With DFT-r2SCAN, we obtain for BeO (F-43m) (+1.6% biaxial strain in the (111) plane) a volume per atom of 7.1 Å^3/atom. Measurements on unstrained BeO (P63mc) find a volume of 6.90 Å³/atom (diffraction).
Calculations on BN (Fm-3m) with GFN1-xTB (tight binding) yield a volume per atom of 5.5 Å^3/atom. Experimentally, BN (F-43m) has a volume of 5.91 Å³/atom (diffraction).
Calculations on Ge3Si3N8 (No. 5) (-3% axial strain in the [001] direction) with PET-OMAD-S (machine-learned potential) yield a volume per atom of 10.3 Å^3/atom.
Calculations on TaW (No. 65) with PW91 yield a volume per atom of 17.0 Å^3/atom.
With DFT-PBEsol, we obtain for VNbO5 (No. 6) (biaxial ε∥ = +0.8%, (001) plane) a volume per atom of 12.4 Å^3/atom.
Calculations on AlCu (R-3m) (+0.5% uniaxial strain along [0001]) with DFT-PBE yield a volume per atom of 13.8 Å^3/atom. In the lab, unstrained AlCu (C2/m) shows a volume of 14.03 Å³/atom (diffraction).
Calculations on CsCl-type CoFe with DFT-PBE yield a volume per atom of 11.6 Å^3/atom. As measured, it has a volume of 11.66 Å³/atom (diffraction).
With DFT-PBE, we obtain for rock salt calcium selenide (No. 225) (+1.5% axial strain in the [110] direction) a volume per atom of 26.7 Å^3/atom.